orthorhombic Al₂GaInTe₄ in No. 23 | DFT-PBEsol | atomic volume 27 Å^3/atom
orthorhombic MgO₃Zn₂ in No. 36 | DFT-PBE | atomic volume 12 Å^3/atom
cubic ordered Al₀.₇₅Ga₀.₂₅As in No. 215 | MS2 | atomic volume 23 Å^3/atom
rock-salt CNb | DFT-r2SCAN | atomic volume 11 Å^3/atom [observed: volume 11.16 Å³/atom (diffraction)]
trigonal Cl₂CuLi in No. 156 | PET-OMat-S+D3(BJ) (machine-learned potential) | atomic volume 19 Å^3/atom
triclinic Cd₁₂S₁₀SeTe in No. 1 | PET-MAD-S 1.6 (machine-learned potential) | atomic volume 26 Å^3/atom
trigonal AuCuSn₂ in No. 164 | RPBE | atomic volume 22 Å^3/atom
SiGe4C in Cm | DFT-r2SCAN | atomic volume 19 Å^3/atom